Computed values

r²SCAN run on lutetium orthoniobate (I4₁/amd, No. 141) finished: atomic volume = 14.1 Å³/atom
optB88-vdW run on LuNb₂Al₄ (I4/mmm, No. 139) finished: atomic volume = 18.3 Å³/atom
MEAM (force field) run on CrMn₂Co (Fm3̄m, No. 225), +2.4% biaxial strain parallel to (110) finished: atomic volume = 12.1 Å³/atom
GGA-PBEsol run on Ba₃SrFe₂Se₉ (P3m1, No. 156), at 6 GPa (remark: not the ground state) finished: atomic volume = 23.2 Å³/atom
rVV10 run on C₁₄H₁₈Au₂Cl₄N₂ (C2/m, No. 12) finished: atomic volume = 11.1 Å³/atom [measured: volume = 11.88 Å³/atom (298 K, diffraction)]
r²SCAN run on Pt3AuSn8 (R-3), at 1.5 GPa finished: atomic volume = 23.5 Å³/atom
r²SCAN run on Ni5PtAl2 (I4/mmm) finished: atomic volume = 11.7 Å³/atom
HSE06+D3 run on HfPtO₄ (C2/m, No. 12) finished: atomic volume = 12.2 Å³/atom